CdBe4Te5 (space group I-4), temperature: 300 by Boltzmann equation in r²SCAN -> κl,avg (300 K, phonon BTE, r2SCAN) 11.60 W/(m·K), lattice thermal conductivity along the least conductive direction at room temperature (r2SCAN) 11.26 W/(m·K), κph anisotropy (most conductive over least conductive direction) at room temperature in r2SCAN 1.04, mean fractional phonon linewidth ⟨Γ/ω⟩ at room temperature from r²SCAN 0.6 %, wave-like tunneling fraction of the lattice thermal conductivity at room temperature from the Boltzmann transport equation with r2SCAN 0.72 %
InSiS3 (space group R-3), temperature: 300 by Boltzmann equation in r²SCAN+rVV10 -> κl,avg (300 K, phonon BTE, r2SCAN) 5.15 W/(m·K), lattice thermal conductivity along the least conductive direction at room temperature (r2SCAN) 2.24 W/(m·K), ratio of largest to smallest principal lattice thermal conductivity at room temperature from the phonon Boltzmann equation at the r²SCAN level 2.96, average relative linewidth ⟨Γ/ω⟩ at room temperature from the r2SCAN phonon Boltzmann equation 1.76 %, wave-like tunneling fraction of the lattice thermal conductivity at room temperature from the Boltzmann transport equation with r2SCAN 2.83 %
ordered Ga₀.₅Al₀.₅P (space group P4̄m2, no. 115), temperature: 300, grain: 2 by Boltzmann equation in r²SCAN -> κl,avg (300 K, phonon BTE, r2SCAN) 52.64 W/(m·K), lowest principal lattice thermal conductivity at room temperature from the phonon Boltzmann equation with r2SCAN force constants 43.33 W/(m·K), ratio of largest to smallest principal lattice thermal conductivity at room temperature from the phonon Boltzmann equation at the r²SCAN level 1.32, average relative linewidth ⟨Γ/ω⟩ at room temperature from the r2SCAN phonon Boltzmann equation 0.44 %, wave-like tunneling fraction of the lattice thermal conductivity at room temperature from the Boltzmann transport equation with r2SCAN 0.10 %, direction-averaged κL (r2SCAN, phonon BTE, 300 K, grain size 2 nm) 1.39 W/(m·K)
ordered Cd₀.₈Zn₀.₂S (space group I4̄, no. 82), temperature: 300 by Boltzmann equation in r²SCAN -> κl,avg (300 K, phonon BTE, r2SCAN) 8.76 W/(m·K), lattice thermal conductivity along the least conductive direction at room temperature (r2SCAN) 7.70 W/(m·K), κph anisotropy (most conductive over least conductive direction) at room temperature in r2SCAN 1.21, mean fractional phonon linewidth ⟨Γ/ω⟩ at room temperature from r²SCAN 0.9 %, wave-like tunneling fraction of the lattice thermal conductivity at room temperature from the Boltzmann transport equation with r2SCAN 1.03 %
ZnIn₂GeN₄ (space group I4̄2m, no. 121) by Boltzmann equation in r²SCAN -> κl,avg (300 K, phonon BTE, r2SCAN) 38.95 W/(m·K), lowest principal lattice thermal conductivity at room temperature from the phonon Boltzmann equation with r2SCAN force constants 38.94 W/(m·K), ratio of largest to smallest principal lattice thermal conductivity at room temperature from the phonon Boltzmann equation at the r²SCAN level 1.00, average relative linewidth ⟨Γ/ω⟩ at room temperature from the r2SCAN phonon Boltzmann equation 0.76 %, wave-like tunneling fraction of the lattice thermal conductivity at room temperature from the Boltzmann transport equation with r2SCAN 0.37 %
ordered Mg₀.₂Zn₀.₈Se (space group P3m1, no. 156) by Boltzmann equation in r²SCAN -> κl,avg (300 K, phonon BTE, r2SCAN) 12.13 W/(m·K), lowest principal lattice thermal conductivity at room temperature from the phonon Boltzmann equation with r2SCAN force constants 9.01 W/(m·K), ratio of largest to smallest principal lattice thermal conductivity at room temperature from the phonon Boltzmann equation at the r²SCAN level 1.52, average relative linewidth ⟨Γ/ω⟩ at room temperature from the r2SCAN phonon Boltzmann equation 0.85 %
chalcopyrite MgGeAs₂ by Boltzmann equation in r²SCAN -> κl,avg (300 K, phonon BTE, r2SCAN) 15.85 W/(m·K), lowest principal lattice thermal conductivity at room temperature from the phonon Boltzmann equation with r2SCAN force constants 15.24 W/(m·K), ratio of largest to smallest principal lattice thermal conductivity at room temperature from the phonon Boltzmann equation at the r²SCAN level 1.12, average relative linewidth ⟨Γ/ω⟩ at room temperature from the r2SCAN phonon Boltzmann equation 0.60 %, wave-like tunneling fraction of the lattice thermal conductivity at room temperature from the Boltzmann transport equation with r2SCAN 0.97 %
ordered CdTe₀.₂S₀.₈ (space group I4̄, no. 82), temperature: 300 by Boltzmann equation in r²SCAN+rVV10 -> κl,avg (300 K, phonon BTE, r2SCAN) 4.86 W/(m·K), lattice thermal conductivity along the least conductive direction at room temperature (dispersion-corrected r2SCAN) 4.26 W/(m·K), lattice thermal conductivity anisotropy κ_max/κ_min at room temperature (dispersion-corrected r2SCAN) 1.21, mean relative phonon linewidth at room temperature (dispersion-corrected r2SCAN) 1.5 %, wave-like tunneling fraction of the lattice thermal conductivity at room temperature from the Boltzmann transport equation with r2SCAN 2.19 %
Mg3ZnSe4 (space group Pmn21), temperature: 300 by Boltzmann equation in r²SCAN -> κl,avg (300 K, phonon BTE, r2SCAN) 12.24 W/(m·K), lowest principal lattice thermal conductivity at room temperature from the phonon Boltzmann equation with r2SCAN force constants 12.14 W/(m·K), ratio of largest to smallest principal lattice thermal conductivity at room temperature from the phonon Boltzmann equation at the r²SCAN level 1.02, mean fractional phonon linewidth ⟨Γ/ω⟩ at room temperature from r²SCAN 0.8 %, wave-like tunneling fraction of the lattice thermal conductivity at room temperature from the Boltzmann transport equation with r2SCAN 1.00 %
ZnBe₂Te₃ (space group Imm2, no. 44), temperature: 300 by Boltzmann equation in r²SCAN+rVV10 -> κl,avg (300 K, phonon BTE, r2SCAN) 21.58 W/(m·K), lattice thermal conductivity along the least conductive direction at room temperature (dispersion-corrected r2SCAN) 19.02 W/(m·K), lattice thermal conductivity anisotropy κ_max/κ_min at room temperature (dispersion-corrected r2SCAN) 1.34, mean relative phonon linewidth at room temperature (dispersion-corrected r2SCAN) 0.5 %, wave-like tunneling fraction of the lattice thermal conductivity at room temperature from the Boltzmann transport equation with r2SCAN 0.30 %
Mg₄TiN₄ (space group Cmcm, no. 63), temperature: 300 by Boltzmann equation in r²SCAN -> κl,avg (300 K, phonon BTE, r2SCAN) 13.63 W/(m·K), lowest principal lattice thermal conductivity at room temperature from the phonon Boltzmann equation with r2SCAN force constants 11.91 W/(m·K), ratio of largest to smallest principal lattice thermal conductivity at room temperature from the phonon Boltzmann equation at the r²SCAN level 1.30, average relative linewidth ⟨Γ/ω⟩ at room temperature from the r2SCAN phonon Boltzmann equation 1.59 %, wave-like tunneling fraction of the lattice thermal conductivity at room temperature from the Boltzmann transport equation with r2SCAN 4.50 %
LaVN₃ (space group P2₁/c, no. 14), temperature: 300 by Boltzmann equation in r²SCAN -> κl,avg (300 K, phonon BTE, r2SCAN) 4.31 W/(m·K), lowest principal lattice thermal conductivity at room temperature from the phonon Boltzmann equation with r2SCAN force constants 3.62 W/(m·K), ratio of largest to smallest principal lattice thermal conductivity at room temperature from the phonon Boltzmann equation at the r²SCAN level 1.42, average relative linewidth ⟨Γ/ω⟩ at room temperature from the r2SCAN phonon Boltzmann equation 2.01 %, wave-like tunneling fraction of the lattice thermal conductivity at room temperature from the Boltzmann transport equation with r2SCAN 5.18 %
ordered Mg₀.₅Hg₀.₅Te (space group I4̄2d, no. 122), temperature: 300 by Boltzmann equation in r²SCAN+rVV10 -> κl,avg (300 K, phonon BTE, r2SCAN) 0.68 W/(m·K), lowest principal lattice thermal conductivity at room temperature from the phonon Boltzmann equation with r2SCAN force constants 0.66 W/(m·K), ratio of largest to smallest principal lattice thermal conductivity at room temperature from the phonon Boltzmann equation at the r²SCAN level 1.10, mean relative phonon linewidth at room temperature (dispersion-corrected r2SCAN) 5.0 %
La₂(CN₂)₃ (space group R3̄c, no. 167), temperature: 300 by Boltzmann equation in r²SCAN -> κl,avg (300 K, phonon BTE, r2SCAN) 1.37 W/(m·K), lattice thermal conductivity along the least conductive direction at room temperature (r2SCAN) 1.01 W/(m·K), ratio of largest to smallest principal lattice thermal conductivity at room temperature from the phonon Boltzmann equation at the r²SCAN level 2.08, average relative linewidth ⟨Γ/ω⟩ at room temperature from the r2SCAN phonon Boltzmann equation 7.84 %, wave-like tunneling fraction of the lattice thermal conductivity at room temperature from the Boltzmann transport equation with r2SCAN 27.86 %
InGeTe₃ (space group R3̄, no. 148), temperature: 300 by Boltzmann equation in r²SCAN+rVV10 -> κl,avg (300 K, phonon BTE, r2SCAN) 1.75 W/(m·K), lowest principal lattice thermal conductivity at room temperature from the phonon Boltzmann equation with r2SCAN force constants 0.72 W/(m·K), ratio of largest to smallest principal lattice thermal conductivity at room temperature from the phonon Boltzmann equation at the r²SCAN level 3.18, mean relative phonon linewidth at room temperature (dispersion-corrected r2SCAN) 2.6 %, off-diagonal share of the phonon thermal conductivity at room temperature (r2SCAN including dispersion interactions) 5.78 % [experimental value: thermal conductivity = 0.75 W/(m K) (polycrystal, 95% dense, 295 K, laser flash)]
Mg₂ZnS₃ (space group Cmc2₁, no. 36), temperature: 300 by Boltzmann equation in r²SCAN+rVV10 -> κl,avg (300 K, phonon BTE, r2SCAN) 13.84 W/(m·K), lattice thermal conductivity along the least conductive direction at room temperature (dispersion-corrected r2SCAN) 12.45 W/(m·K), ratio of largest to smallest principal lattice thermal conductivity at room temperature from the phonon Boltzmann equation at the r²SCAN level 1.25, average relative linewidth ⟨Γ/ω⟩ at room temperature from the r2SCAN phonon Boltzmann equation 0.92 %, wave-like tunneling fraction of the lattice thermal conductivity at room temperature from the Boltzmann transport equation with r2SCAN 1.25 %
NaBe₄P₃ (space group R3̄m, no. 166), temperature: 300 by Boltzmann equation in r²SCAN -> κl,avg (300 K, phonon BTE, r2SCAN) 6.74 W/(m·K), lattice thermal conductivity along the least conductive direction at room temperature (r2SCAN) 3.00 W/(m·K), κph anisotropy (most conductive over least conductive direction) at room temperature in r2SCAN 2.87, mean fractional phonon linewidth ⟨Γ/ω⟩ at room temperature from r²SCAN 3.8 %, wave-like tunneling fraction of the lattice thermal conductivity at room temperature from the Boltzmann transport equation with r2SCAN 5.81 %
La₂CoO₄ (space group P4₂/ncm, no. 138), temperature: 300, grain: 50 by Boltzmann equation in r²SCAN (remark: without scattering by spins) -> κl,avg (300 K, phonon BTE, r2SCAN) 2.43 W/(m·K), lowest principal lattice thermal conductivity at room temperature from the phonon Boltzmann equation with r2SCAN force constants 2.37 W/(m·K), ratio of largest to smallest principal lattice thermal conductivity at room temperature from the phonon Boltzmann equation at the r²SCAN level 1.04, r²SCAN κl,avg at room temperature and grain size d = 50 nm 2 W/(m·K)
MgSb2Se4 (space group C2/m), temperature: 300 by Boltzmann equation in r²SCAN+rVV10 -> κl,avg (300 K, phonon BTE, r2SCAN) 1.60 W/(m·K), lattice thermal conductivity along the least conductive direction at room temperature (dispersion-corrected r2SCAN) 0.57 W/(m·K), lattice thermal conductivity anisotropy κ_max/κ_min at room temperature (dispersion-corrected r2SCAN) 5.2, mean relative phonon linewidth at room temperature (dispersion-corrected r2SCAN) 3.3 %, wave-like tunneling fraction of the lattice thermal conductivity at room temperature from the Boltzmann transport equation with r2SCAN 10.73 %
ordered ZnSe₀.₈S₀.₂ (space group I4̄, no. 82), temperature: 300 by Boltzmann equation in r²SCAN -> κl,avg (300 K, phonon BTE, r2SCAN) 15.84 W/(m·K), lowest principal lattice thermal conductivity at room temperature from the phonon Boltzmann equation with r2SCAN force constants 15.32 W/(m·K), ratio of largest to smallest principal lattice thermal conductivity at room temperature from the phonon Boltzmann equation at the r²SCAN level 1.05, average relative linewidth ⟨Γ/ω⟩ at room temperature from the r2SCAN phonon Boltzmann equation 1.16 %, wave-like tunneling fraction of the lattice thermal conductivity at room temperature from the Boltzmann transport equation with r2SCAN 1.01 %
Zr3SnO8 (space group P2), temperature: 300 by Boltzmann equation in r²SCAN -> κl,avg (300 K, phonon BTE, r2SCAN) 7.81 W/(m·K), lattice thermal conductivity along the least conductive direction at room temperature (r2SCAN) 5.90 W/(m·K), ratio of largest to smallest principal lattice thermal conductivity at room temperature from the phonon Boltzmann equation at the r²SCAN level 1.60, average relative linewidth ⟨Γ/ω⟩ at room temperature from the r2SCAN phonon Boltzmann equation 1.70 %, wave-like tunneling fraction of the lattice thermal conductivity at room temperature from the Boltzmann transport equation with r2SCAN 5.00 %
Zn2GaO2N (space group P63mc), temperature: 300, grain: 20 by Boltzmann equation in r²SCAN -> κl,avg (300 K, phonon BTE, r2SCAN) 47.19 W/(m·K), lowest principal lattice thermal conductivity at room temperature from the phonon Boltzmann equation with r2SCAN force constants 35.90 W/(m·K), ratio of largest to smallest principal lattice thermal conductivity at room temperature from the phonon Boltzmann equation at the r²SCAN level 1.47, average relative linewidth ⟨Γ/ω⟩ at room temperature from the r2SCAN phonon Boltzmann equation 0.77 %, wave-like tunneling fraction of the lattice thermal conductivity at room temperature from the Boltzmann transport equation with r2SCAN 0.29 %, r²SCAN κl,avg at room temperature and grain size d = 20 nm 9.21 W/(m·K)
Mg3ZnS4 (space group Pmn21), temperature: 300 by Boltzmann equation in r²SCAN+rVV10 -> κl,avg (300 K, phonon BTE, r2SCAN) 13.43 W/(m·K), lattice thermal conductivity along the least conductive direction at room temperature (dispersion-corrected r2SCAN) 12 W/(m·K), ratio of largest to smallest principal lattice thermal conductivity at room temperature from the phonon Boltzmann equation at the r²SCAN level 1.19, average relative linewidth ⟨Γ/ω⟩ at room temperature from the r2SCAN phonon Boltzmann equation 0.84 %, wave-like tunneling fraction of the lattice thermal conductivity at room temperature from the Boltzmann transport equation with r2SCAN 1.47 %
MgZrO₃ (space group R3̄, no. 148), temperature: 300 by Boltzmann equation in r²SCAN -> κl,avg (300 K, phonon BTE, r2SCAN) 8.93 W/(m·K), lattice thermal conductivity along the least conductive direction at room temperature (r2SCAN) 8.76 W/(m·K), ratio of largest to smallest principal lattice thermal conductivity at room temperature from the phonon Boltzmann equation at the r²SCAN level 1.06, average relative linewidth ⟨Γ/ω⟩ at room temperature from the r2SCAN phonon Boltzmann equation 1.86 %, wave-like tunneling fraction of the lattice thermal conductivity at room temperature from the Boltzmann transport equation with r2SCAN 4.53 %